Computed values

At the GGA-PBEsol level, hexagonal perovskite Ba5Ta4O15 shows a calculated band gap of 3.0 eV. When Ba5Ta4O15 (P-3m1) is measured, the band gap is 3.98 eV (powder, UV-vis diffuse reflectance). According to HSE, copper oxide (Cu2O3) [Fdd2] has a calculated band gap of 1.7 eV. At the HSE level, intermetallic KMg2Zn2Bi3 [R-3m] shows a calculated band gap of 0.2 eV. At the HSE06@PBE level, the (010) face of BiSeI [Pnma] (8.5 Å thin film) shows a calculated band gap of 2.7 eV. In the lab, bulk BiSeI (SbSI type, Pnma) shows a band gap of 1.32 eV. According to HSE, magnesium zinc tungsten nitride (MgZn3W4N8) [C2/m] has a calculated band gap of 1.1 eV. At the HSE06+D3(BJ) level, a 2D sheet of indium gallium selenide (InGaSe3) [C2/m] (1-layer) shows a calculated band gap of 2.1 eV. According to BEEF-vdW, the (10-10) face of intermetallic Sr2RuGa3 [P6_3/mmc] (14.9 Å thin film) has a calculated band gap of 0.0 eV. According to TASK, chalcopyrite CuGaTe2 [I-42d] has a calculated band gap of 1.1 eV. As measured, it has a band gap of 1.24 eV (chalcopyrite).